tetragonal Si2W (I4/mmm) by r²SCAN → lattice parameter a 3.212 angstrom, cell length c 7.803 angstrom [observed: a = 3.21 Å (MoSi2 type)]
cubic Al2Mg3O12Si3 (Ia-3d) by GGA-PBE → lattice parameter a 11.571 angstrom [observed: a = 11.439 Å (30 K, diffraction)]
monoclinic Hg2O4S (P2/c) by vdW-DF3-opt2 → lattice parameter a 6.313 angstrom, b-axis length 4.445 angstrom, cell length c 8.471 angstrom, beta 92.37 deg [observed: a = 6.277, b = 4.429, c = 8.36 Å (single crystal, 295 K, single-crystal X-ray diffraction, on the paper's own axes)]
columbite Nb2NiO6 by PBE0 → lattice parameter a 14.062 angstrom, b-axis length 5.694 angstrom, cell length c 5.009 angstrom [observed: a = 14.023, b = 5.677, c = 5.018 Å (columbite, orthorhombic, 300 K, Pbcn setting, powder XRD, on the paper's own axes)]
orthorhombic BiISe (Pnma) by PBE+D3 → lattice parameter a 8.665 angstrom, b-axis length 4.204 angstrom, cell length c 10.523 angstrom [observed: a = 8.697, b = 4.221, c = 10.574 Å (293 K, diffraction, on the paper's own axes)]
triclinic Ag2KS3Sb (P-1) by revPBE → lattice parameter a 6.980 angstrom, b-axis length 9.762 angstrom, cell length c 11.313 angstrom, unit-cell parameter α 91.73 deg, beta 92.10 deg, lattice angle γ 89.77 deg
rhombohedral Ca3LiO6Os (R-3c) by SCAN → lattice parameter a 9.230 angstrom, cell length c 10.717 angstrom [observed: a = 9.274, c = 10.78 Å (290 K, diffraction)]
orthorhombic BaIn2La2Se7 (Pbam) by MS2 → lattice parameter a 12.159 angstrom, b-axis length 12.942 angstrom, cell length c 4.208 angstrom